We ran r2SCAN-L on ordered Mg0.75Cd0.25Te (P-43m) and found that its volume is 33.8 Å³/atom.
When TaAl3 (I4/mmm) is measured, the volume is 15.75 Å³/atom (293 K, diffraction). We ran rev-vdW-DF2 on TaAl3 (Pm-3m) and found that its volume is 15.8 Å³/atom.